r2SCAN run on VMn3Ag2O8 (space group P31c) finished: net magnetic moment = 0.9 μB/atom
PW91 run on Mn2NiGaN (space group P4/mmm) finished: net magnetic moment = 0.7 μB/atom
revPBE run on TlEuSSe (space group R3m) finished: net magnetic moment = 1.5 μB/atom
PBEsol run on Al2CoIr (space group P4/mmm) finished: net magnetic moment = 0.0 μB/atom
LAK run on SmMn2Si2 (space group I4/mmm) finished: net magnetic moment = 2.0 μB/atom
r2SCAN run on Cr2Hf4BN (space group P-3m1) finished: net magnetic moment = 0.6 μB/atom
BLYP run on Cu3Fe (space group Fm-3m), on the lattice of Ni3Fe finished: net magnetic moment = 0.7 μB/atom
LDA run on Fe3Mn (space group P4/mmm), -1% (110) biaxial strain finished: net magnetic moment = 1.8 μB/atom
revPBE run on FeMn2Te3 (space group R-3c), at 4 gigapascals finished: net magnetic moment = 1.0 μB/atom
PBEsol run on CoPd (space group R-3m), -1.5% (0001) biaxial strain (remark: not the ground state) finished: net magnetic moment = 0.0 μB/atom; vs experiment: unstrained CoPd (Fm-3m): saturation moment per atom = 1.16 μB (extrapolated to 0 K and infinite field, magnetic induction)
RPBE run on TaTiO4 (space group P-4m2), at 4 gigapascals finished: net magnetic moment = 0.2 μB/atom
HSE06 run on La4PdNiO8 (space group C2/m), at 3 GPa (remark: not the ground state) finished: net magnetic moment = 0.1 μB/atom
revPBE+U run on Cu5Pd5EuK (space group Cmm2) finished: net magnetic moment = 0.6 μB/atom
PBE run on MnZn2Te3 (space group Cm), +1.6% uniaxial strain along [100], other dimensions held finished: net magnetic moment = 0.0 μB/atom
LDA run on L10 NiFe (space group P4/mmm) finished: net magnetic moment = 1.6 μB/atom; vs experiment: Fe0.5Ni0.5 (alloy, Fm-3m): saturation moment per atom = 1.69 μB (experimental value quoted from Swartzendruber et al.)
PBE0 run on goethite (HFeO2), +1.5% strain applied along the [100] axis finished: net magnetic moment = 0.0 μB/atom